First-principles data

compound, symmetry, system, method, result, expt.
P2 Sc1 Ti2 Zr1, "I4mm, #107", -, optB88-vdW, DOS within ~0.2 eV of E_F 0.740 states/eV per atom, -
InGa2N2As, P3m1, -, HSE06, DOS within ~0.2 eV of E_F 0.070 states/eV per atom, -
Cd1 S2 Te1 Zn2, "Imm2, #44", -, RS-DDH+SOC, calculated VBM–CBM gap 1.6 eV, -
Ga1 Zr2, "I4/mcm, #140", -, LDA, formation energy -0.5 eV per atom, "formation enthalpy = -160 kJ/mol (give or take 0.022, by direct synthesis calorimetry)"
LiHfPdGa, F-43m, -, PBEsol, C44 102.3 GPa; polycrystalline Poisson's ratio ν (Hill average) 0.284; polycrystalline longitudinal sound velocity 4.704 km/s; polycrystalline transverse sound velocity 2.584 km/s; elastic Debye temperature θ_D 346.6 K, -
Co1 Mo1, "P4/mmm, #123", "+2% (001) biaxial strain, out-of-plane dimension fixed", BEEF-vdW, DOS within ~0.2 eV of E_F 0.795 states/eV per atom; Fermi velocity averaged over the Fermi surface 4.411 10⁵ m/s; elastic strain energy 17.25 meV atom⁻¹; mean in-plane stress σ_∥ (positive = tensile) 10.51 GPa, -
Re1 Se1 Te1, "Pm, #6", -, r²SCAN+D3(BJ), DOS within ~0.2 eV of E_F 0.253 states/eV per atom, -
Bi3 Ga4 Sb1, "P-43m, #215", -, r2SCAN, ρ_calc 6.837 g/cm³; average nearest-neighbor distance ⟨d_NN⟩ 2.705 Å; unit cell dimension a 6.296 Å; average bond length from Sb to its 4 closest atoms 2.684 Å; average bond length from Bi to its 4 closest atoms 2.741 Å, -